DFT results

crystal & space group & case & method & result & observed \\
\hline
NiSi$_{3}$Y$_{2}$ & P6/mmm & - & r2SCAN & formation energy -0.9 eV per atom & - \\
Ba7Al4Ge9 & Fmm2 & - & r2SCAN & formation energy -0.6 eV per atom & - \\
Ba$_{2}$Br$_{2}$O$_{2}$Zn & C2/m & - & r2SCAN & formation energy -2.4 eV per atom & - \\
As$_{2}$Co$_{2}$La & I4/mmm & - & r2SCAN & net magnetic moment 0.4 μB per atom & saturation moment per atom = 0.2 μB (single crystal, 2 K, magnetization against field) \\
Pd2PtCu & P42/mmc & - & r2SCAN & formation energy -0.1 eV per atom & - \\
lithium hexachloroindate (Li$_{3}$InCl$_{6}$) & C2 & - & r²SCAN+rVV10 & density 2.82 g/cm³; cohesive energy 3.38 eV/atom & - \\
Co$_{6}$Fe$_{3}$S$_{8}$ & R$\bar{3}$m & - & PBE & volume 14 Å³ per atom & - \\
B$_{2}$GeMnO$_{6}$ & R$\bar{3}$ & double counting: following, kelvin: 600 & PBEsol+DMFT at 600 K & magnetic ions' share of the states at the poorer edge of the gap by DMFT, taken as 0 if there is no gap or a wide band sets it 5 %; mean lasting moment of the Mn atoms by DMFT 4.9 μB & - \\